GGA-PBEsol gives Mg2NF (space group I41/amd, no. 141) an atomic volume of 11 Å3/atom. In the lab, it shows a volume of 11.00 Å³/atom (diffraction).
SCAN predicts that ScTaN2O (space group Fmm2, no. 42) has an atomic volume of 13 Å3/atom.
SevenNet-l3i5 (machine-learned potential) gives BaCdPt2In intermetallic (space group F222, no. 22) an atomic volume of 25 Å3/atom.
PET-OMat-S (machine-learned potential) predicts that MgMnPt2 intermetallic (space group Pmmm, no. 47) (+2.25% axial strain in the [110] direction) has a highest zone-center phonon frequency of the computed cell of 295.0 cm⁻¹, an energy difference ΔE with respect to the unstrained lattice of 3.395 meV/atom and a σ_uniaxial (tensile > 0) of 2.948 GPa.
r²SCAN predicts that Sr2Ca2Mg2As3P (space group Cm, no. 8) has a hole conductivity effective mass (directional harmonic mean) of 0.385 m0, a highest zone-center phonon frequency of the computed cell of 305.8 cm⁻¹ and a mixing enthalpy with respect to Cmc21 SrCaMgP2 and Cmc21 SrCaMgAs2 of 1.928 meV/atom.
r²SCAN predicts that BaCrF6 (barium chromium fluoride) (space group R-3m, no. 166) (under biaxial strain of +1% in the (0001) plane, other dimensions fixed) (remark: doubtful: the run may have ended in a false, metastable or unconverged electronic or spin state) has a mean density of states in a window of roughly ±0.2 eV centred on E_F of 0.641 states/eV per atom and a spin polarization near the Fermi level of 100 %.
r²SCAN+D3(BJ) predicts that NaCl-type MgSe (uniaxially strained by +3.6% along [001], zero transverse strain) (remark: without LO-TO splitting) has a highest Γ-point phonon frequency of 198 cm⁻¹.
LDA predicts that RhCu2Al3 (space group P4/mmm) has a formation enthalpy of -0.5 eV per atom.
HSE predicts that ordered Sc0.5Al0.5N (space group P-4m2, no. 115) ((110) biaxial strain, ε = -1%) has a computed E_g^dir of 4.175 eV.
GGA-PBEsol predicts that KLiS (potassium lithium sulfide) (space group P-6m2, no. 187) has a compression modulus of 29 GPa.
HSE gives Cs2PbClI3Br2 (space group Fmm2, no. 42) (remark: doubtful: the cell and its end members may not have kept one structure) a mixing enthalpy with respect to I4mm Cs2PbClBr5 and I4mm Cs2PbClI5 of 3.627 meV/atom.
HSE gives C15 TaV2 (space group Fd-3m) (-1% uniaxial strain along [110]) an atomic volume of 15 Å3/atom. As measured, unstrained TaV2 (Fd-3m) has a volume of 15.29 Å³/atom (diffraction).
LDA predicts that KPbSb (potassium lead antimonide) (space group P63mc, no. 186) (remark: doubtful: the gap is so narrow that the bands may be inverted) has a hole conductivity effective mass (directional harmonic mean) of 0.248 m0.
r²SCAN+rVV10 predicts that FeC2N2Se2 (space group C2/m) (remark: not the ground state) has a formation enthalpy of 0.2 eV per atom.
r²SCAN gives KCdSbCl6 (space group P312, no. 149) ((0001) biaxial strain, ε = -2%) (remark: without LO-TO splitting) a highest Γ-point phonon frequency of 252 cm⁻¹.
BEEF-vdW gives PdAu (space group Cm) a mean density of states in a window of roughly ±0.4 eV centred on E_F of 0.998 states/eV per atom.